DFT results

rhombohedral In₂TeSe [No. 160] by MACE-MPA-0+D3(BJ) (machine-learned potential) -> volume 32.6 Å3/atom
trigonal NbW₂Mo₃C₆ [No. 156] by PBE -> volume 10.6 Å3/atom
ScBN2 [Pna21] by PET-OMAD-S (machine-learned potential) -> incompressibility 200 GPa
tetragonal TlInI₂ [No. 123] by LDA -> volume 33.8 Å3/atom
trigonal Cd₄SSeTe₂ [No. 156], -0.75% equibiaxial strain in (0001) by WC -> E_strained − E_unstrained 1.276 meV atom⁻¹, average in-plane stress (tensile positive) -0.562 GPa
trigonal NbWMo₂S₈ [No. 156] by PBE+D3(BJ) -> E_form -1.02 eV/atom
cubic PdS₂ [No. 205], with the lattice vectors of PdSe₂ by RPBE -> electronic DOS in a window of about ±0.4 eV centered on the Fermi energy 0.626 states/eV per atom
rhombohedral Co₃NiCu [No. 160] by SevenNet-0 (machine-learned potential) -> C44 35.93 GPa, VRH Poisson's ratio 0.385, longitudinal wave velocity of the polycrystalline aggregate 5.700 km s⁻¹, polycrystalline shear wave velocity 2.462 km s⁻¹, Debye characteristic temperature from elastic data 371.2 K
monoclinic AsPTe₃ [No. 12] by PBE+D3(BJ) -> volume 26.2 Å3/atom
MoTe₄Br, 2D form, uniaxially strained in-plane by +2%, normal to a shortest lattice vector by PBE -> electron affinity 3.94 eV
monoclinic HfZrTi₂Si₄ [No. 6] by PBE -> electronic DOS in a window of about ±0.2 eV centered on the Fermi energy 0.282 states/eV per atom
rhombohedral CdZnSe₂ [No. 160] by MACE-MPA-0 (machine-learned potential) (remark: without LO-TO splitting) -> ω_max(Γ) 194 cm^-1
In2O [Pn-3m] by r2SCAN+D3(BJ) -> electronic DOS in a window of about ±0.2 eV centered on the Fermi energy 0.437 states/eV per atom, C11 88.71 GPa, C12 52.49 GPa, C44 -10.46 GPa
monoclinic GaAl₃N₂P₂ [No. 6] by PBE -> lattice parameter along the a axis 5.708 Å, lattice parameter b 3.493 Å, c 6.101 Å, D_calc 3.284 g/cm³, mean distance to the closest neighbouring atom 2.047 Å, conventional unit cell angle β 90.50 °
monoclinic Sn₂CSiO₈ [No. 5], +3% equibiaxial strain in (100) by HSE06@PBE -> calculated Eg (direct) 4.223 eV
hexagonal FeNbAs₂Cl₂ [No. 187], ↑↓↑↓ spin stacking of (10-10) planes by PBE+D3(BJ) -> net magnetic moment μ 0.00 μ_B/atom
Cu2WS4, sheet, +2% biaxial strain in its plane by r2SCAN -> electron affinity 4.19 eV
orthorhombic CsPbBr₂I [No. 38], +3% uniaxial strain parallel to [100] by PBEsol -> volume 44.6 Å3/atom
α-TeO₂ [No. 92], -3.6% uniaxial strain parallel to [110] by PBEsol -> volume 13.9 Å3/atom [experiment: unstrained TeO2 (P41212): volume = 14.70 Å³/atom (diffraction)]
InGa2P3 [P63mc] by PBEsol -> calculated Eg (direct) 0.897 eV
monoclinic Pb₈S₇Se [No. 10], +1.5% biaxial (001) strain at constant perpendicular cell length by r2SCAN -> calculated Eg (direct) 0.699 eV
NbSe₂, 2D form, uniaxially strained in-plane by +1.2%, normal to a shortest lattice vector by PBEsol -> electron work function 5.59 eV
ZrNBr, 2D form by optB88-vdW -> calculated Eg (direct) 1.790 eV
Ga2Ge4O11 [P-1] by r2SCAN+rVV10 -> conduction-band effective mass 0.38 m0